DFT results

Within hybrid DFT (HSE06), potassium lanthanum sulfide (R-3m) is found to have a calculated electronic band gap of 3.48 eV. Experimentally, KLaS2 (R-3m) has a band gap of 3.82 eV (doped, band edge in photoluminescence excitation).
Within DFT (r2SCAN), tin(IV) carbonate (Pa-3) is found to have a calculated electronic band gap of 4.81 eV.
Within DD-r²SCANH with spin-orbit coupling, Sr₂Na₂Si₅O₁₃ (P-1) is found to have a calculated electronic band gap of 8.43 eV.
Within DFT (r2SCAN), LaIrGeSi2 (I4mm) is found to have a calculated electronic band gap of 0.00 eV.
Within HSE06+D3, AlNd₃O₆ (Cmc2₁) (remark: 4f levels left out) is found to have a calculated electronic band gap of 5.83 eV.
Within DD-RSH-CAM with spin-orbit coupling, BeCdS₂ (I-42d) is found to have a calculated electronic band gap of 4.05 eV.
Within hybrid DFT (HSE06), AlCd₂AgTe₄ (I-42m) is found to have a calculated electronic band gap of 1.77 eV.
manganese orthosilicate (Pnma) was studied in hybrid DFT (HSE06), where its calculated electronic band gap equals 3.80 eV.